Computed values

compound, symmetry, system, functional, remark, result, experimental value
SnGe3, P-4m2, -, r²SCAN, -, volume per atom 26 Å³/atom, -
ordered RuRh2In2.5Ga0.5, I4mm, +3% uniaxial strain along [110], r²SCAN, without LO-TO splitting, highest Γ-point phonon frequency 231 1/cm, -
lead scandium tantalum oxide, P4/mmm, -, r²SCAN, doubtful, hole conductivity effective mass (directional harmonic mean) 0.520 m₀, -
LiGeNO, R3m, -, PBEsol, -, "minimum optical phonon frequency ω_min at the Γ point (imaginary modes negative) 165.6 1/cm; relative permittivity εr (electronic contribution, averaged over directions) 4.128; isotropically averaged refractive index n(λ → ∞) 2.032; extraordinary minus ordinary refractive index -0.269", -
VWPd2, Cmmm, -, PBEsol, -, "mean density of states in a window of roughly ±0.2 eV centred on EF 0.884 states/eV per atom; Fermi velocity averaged over the Fermi surface 3.585 10⁵ m/s; shear modulus (VRH average) 114.2 GPa; isotropic Young's modulus in the Voigt–Reuss–Hill (VRH) scheme 297.8 GPa; unscreened plasma energy averaged over polarisation directions 5.591 eV; bulk resistivity × MFP, directional mean 8.025 10⁻¹⁶ Ω m²", -
LaInAl, P63/mmc, -, PET-OMat-S (machine-learned potential), -, volume per atom 26 Å³/atom, -
Ba4Li3AgAs4, Imm2, on the lattice of Ba4Li3AgP4, r²SCAN, doubtful, static k value 20, -
V3Ag, Cmmm, on the lattice of V3Zn, HSE12s, -, calculated band gap Eg 0.0 eV, -
GaAl5, P-3m1, -, vdW-DF3-opt2, -, mean density of states in a window of roughly ±0.2 eV centred on EF 0.394 states/eV per atom, -
SnGe5P6, Cm, at 1.5 GPa, HSE06+D3(BJ), -, calculated band gap Eg 0.0 eV, -
RuPt, Pmmn, -, SOGGA, -, mean density of states in a window of roughly ±0.2 eV centred on EF 0.961 states/eV per atom; Fermi velocity averaged over the Fermi surface 4.510 10⁵ m/s, -
3R-MoS2, R3m, "+2% uniaxial strain along [1-100], other dimensions held", LDA, without LO-TO splitting, highest Γ-point phonon frequency 466 1/cm, "unstrained MoS2 (P63/mmc): highest zone-centre phonon 470 cm⁻¹ (300 K, infrared reflectivity)"